DFT results

TM run on SnAg4 [R-3m] (remark: doubtful: it includes the strain energy of another functional's geometry) finished: energy of formation = 0.0 eV per atom
LDA run on TaNb4N5 [R-3m], at 6 GPa finished: density of states within about 0.2 eV of the Fermi level = 0.463 states/eV per atom
r2SCAN run on RbCd4P2Sb [R-3m] (remark: doubtful: the gap is so narrow that the bands may be crossed or inverted) finished: calculated band gap = 0.1 eV
SevenNet-0 (machine-learned potential) run on CoNiAlSi2 [Cm] finished: volume = 13 Å³ per atom
r2SCAN run on Cr2La3N6 [I4/mmm], without spin polarization finished: density of states within about 0.4 eV of the Fermi level = 0.665 states/eV per atom, energy relative to the ferromagnetic start = 224.5 meV per Cr atom
HSE06 run on AgAuZnSiS4 [I-4] finished: calculated smallest direct gap = 1.997 eV
PBEsol run on Ga2Ni4DyLa [P-6m2] finished: volume = 17 Å³ per atom
HSE06 run on ludlamite H8Fe3P2O12 finished: energy of formation = -1.6 eV per atom
rVV10 run on WNb2ZrSe8 [Pmm2] finished: density of states within about 0.4 eV of the Fermi level = 0.604 states/eV per atom
PBEsol+DMFT run on Nb2Na2Se3Te [P3m1] finished: largest lasting moment of a d shell in the paramagnet = 0.066 μB, largest instantaneous moment of a d shell = 1.728 μB
r2SCAN run on Ba2RuMgN [P4/mmm] finished: density = 5.194 g/cm³, mean distance to the nearest neighbour = 2.643 Å, lattice constant a = 5.882 Å, lattice constant c = 3.826 Å, mean distance from the Mg site to its 22 nearest neighbours = 4.045 Å
r2SCAN run on CdZnCaSeO6 [R3] (remark: doubtful) finished: hole mass (harmonic mean over directions) = 5.271 m_e
PET-OMat-S (machine-learned potential) run on Co2YP2 [P4/nmm] finished: bulk modulus = 157 GPa
HSE06 run on AlGaS2Te [Pmm2] finished: calculated band gap = 3.2 eV
MN12-L run on MoBaSbO6 [P312] finished: density of states within about 0.2 eV of the Fermi level = 0.286 states/eV per atom
LDA run on CoZn3 [I4/mmm] finished: density of states within about 0.2 eV of the Fermi level = 0.510 states/eV per atom, mean Fermi velocity = 4.018 10⁵ m/s
HSE12s run on SnCaCs2O4 [P-1], P-1 atomic arrangement finished: calculated band gap = 4.2 eV
HSE06@PBE run on In2O3 [Pbcn], +3.6% shear strain between [001] and [010] finished: calculated band gap = 2.4 eV [experimental value: unstrained In2O3 (cubic bixbyite, Ia-3): band gap = 2.9 eV]
MS-PBEl run on rock-salt NbC [Fm-3m], ε_biax = +0.8% in the (110) plane finished: density of states within about 0.2 eV of the Fermi level = 0.356 states/eV per atom, mean Fermi velocity = 8.295 10⁵ m/s, energy relative to the unstrained cell = 2.673 meV/atom, mean in-plane stress, positive in tension = 5.023 GPa
r2SCAN run on Cu2La2O5 [Pbam], ε_biax = +0.8% in the (100) plane finished: volume = 12 Å³ per atom [experimental value: unstrained Cu2La2O5 (Pbam): volume = 12.44 Å³/atom (10 K, diffraction)]
PET-MAD-S 1.6+D3(BJ) (machine-learned potential) run on Mo2AgAlO8 [P-3m1] finished: lowest optical phonon at the zone centre (negative if imaginary) = -57.20 cm⁻¹
SevenNet-l3i5 (machine-learned potential) run on Pd12WMg3 [P4/mmm] finished: bulk modulus = 144 GPa
M08-SO run on Zr3TiS4Se4 [P3m1] finished: calculated smallest direct gap = 3.255 eV
HSE06 run on Ge3SeTe2 [Pmmn], ε_biax = +2% in the (100) plane finished: calculated band gap = 0.5 eV